DFT results

With r²SCAN, we obtain for CsAuZn (space group R-3m) a formation enthalpy of -0.2 eV per atom.
Calculations on MgFe<sub>2</sub>PdO<sub>6</sub> (space group No. 146) with r2SCAN+U yield a formation enthalpy of -1.6 eV per atom.
With r2SCAN+rVV10, we obtain for C<sub>11</sub>H<sub>9</sub>BN<sub>2</sub>F<sub>4</sub> (space group No. 1) a formation enthalpy of -0.3 eV per atom.
With r²SCAN, we obtain for Zr<sub>3</sub>TaC<sub>4</sub> (space group No. 221) a formation enthalpy of -0.9 eV per atom.
With r2SCAN+rVV10, we obtain for BaMn<sub>2</sub>Te<sub>6</sub> (space group No. 139) a formation enthalpy of -0.6 eV per atom.
With HSE06+D3, we obtain for CsZnInAs<sub>2</sub> (space group No. 66) a formation enthalpy of -0.5 eV per atom.
Calculations on Co<sub>2</sub>AlGe<sub>2</sub> (space group No. 164) with r²SCAN yield a formation enthalpy of -0.2 eV per atom.
Calculations on ScAlO<sub>3</sub> (space group No. 61) with r²SCAN yield a formation enthalpy of -3.5 eV per atom.
Calculations on Cu5CdSn2Te4Se4 (space group P-42m) with r²SCAN yield a formation enthalpy of -0.3 eV per atom.
Calculations on Re<sub>3</sub>CN (space group No. 164) with r²SCAN yield a formation enthalpy of 0.0 eV per atom.
With r²SCAN, we obtain for Co1 Li1 O2 (space group No. 227) a formation enthalpy of -1.8 eV per atom. In experiments on Co1 Li1 O2 (R-3m), the formation enthalpy is -679.6 kJ/mol (powder, 300 K).
With r²SCAN, we obtain for Sc<sub>3</sub>Pt<sub>8</sub>In<sub>19</sub> (space group No. 194) a formation enthalpy of -0.6 eV per atom.
Calculations on TiTaO<sub>3</sub>N (space group No. 4) with r²SCAN yield a formation enthalpy of -2.7 eV per atom.
Calculations on Mg<sub>3</sub>Te<sub>2</sub>I<sub>2</sub> (space group No. 164) with r2SCAN+rVV10 yield a formation enthalpy of -1.1 eV per atom.
Calculations on Ga3AlO6 (space group R3) with r²SCAN yield a formation enthalpy of -2.4 eV per atom.
Calculations on Zr<sub>3</sub>O (space group No. 182) with r²SCAN yield a formation enthalpy of -1.5 eV per atom.